Calculated properties

| Crystal | Space group | System | lab value | Functional | Remark | Computed E$_{gap}$ [eV] |
|---|---|---|---|---|---|---|
| zinc monoxide (ZnO) | P6$_{3}$mc | - | ZnO (wurtzite, P63mc): band gap = 3.4 eV (300 K) | r2SCAN0 | - | 3.48 |
| BaSnSb$_{2}$O$_{8}$ | P-3m1 | - | - | HSE | - | 3.12 |
| Pd2NiSn | P4/mmm | - | - | BLYP | - | 0.00 |
| Sn$_{4}$S$_{7}$Se | R3m | under 6 GPa | - | LDA | - | 0.58 |
| InAl3P3Sb | Pmm2 | +1.5% biaxial strain in the (001) plane | - | DD-PBE0 | - | 1.59 |
| La2W4Pb2SiGeC2 | I4mm | - | - | HISS | - | 0.00 |
| MgYAu$_{2}$Cd$_{2}$ | P-3m1 | biaxial ε$_{∥}$ = +1.5%, (0001) plane | - | HSE | - | 0.00 |
| LuHAt$_{2}$ | P6$_{3}$/mmc | - | - | rVV10 | - | 2.32 |
| boron nitride (BN) | Fmm2 | - | BN (hexagonal layered, P63/mmc): band gap = 6.08 eV (two-photon excitation spectroscopy) | r2SCAN+rVV10 | - | 3.89 |
| TaNb$_{3}$ | Cmcm | - | - | HISS | - | 0.00 |
| Zr$_{2}$S$_{3}$Te | P3m1 | biaxial ε$_{∥}$ = -0.5%, (0001) plane | - | HSE | - | 0.00 |
| GaAl$_{7}$N$_{8}$ | Cmmm | biaxial ε$_{∥}$ = +2%, (001) plane | - | DD-RSH-CAM | - | 5.13 |
| Lu4Se5S | Pm | - | - | DD-RSH-CAM | - | 2.79 |
| orthorhombic Ag4 Au2 Ca1 Sr1 Y4 | Imm2, no. 44 | - | - | HSE | - | 0.00 |
| MnCo$_{2}$Ga$_{3}$ | P4/mmm | biaxial ε$_{∥}$ = -3.6%, (110) plane | - | HSE | doubtful: the cell isn't fully relaxed | 0.00 |
| Sr$_{2}$SiF$_{8}$ | C2/m | +3% axial strain in the [001] direction | - | r2SCANh | - | 8.57 |